Computed values

As measured, unstrained Ba3Lu4O9 (R3) has a = 6.03, c = 24.753 Å.
Q: What does r2SCAN give for rhombohedral barium lutetium oxide (Ba₃Lu₄O₉) (R3, #146) ((10-10) in-plane biaxial strain of +2.4%)?
A: The unit cell dimension c is 25.46 Å, the mass per unit volume is 7.825 g cm⁻³, the nearest-neighbor distance averaged over all atoms is 2.288 Å, the shortest O nearest-neighbour distance is 2.158 Å, the maximum distance from O to its first-shell neighbors is 2.400 Å and the εzz (z normal to the (10-10) plane) is -1.604 %.

Task: estimate the optPBE-vdW result for orthorhombic titanium nitride (Ti₃N) (Cmmm, #65) (at the lattice parameters of Ti₃O).
Answer: density of states within about 0.2 eV of the Fermi energy 0.685 states/eV per atom and Fermi velocity averaged over the Fermi surface 2.700 10⁵ m/s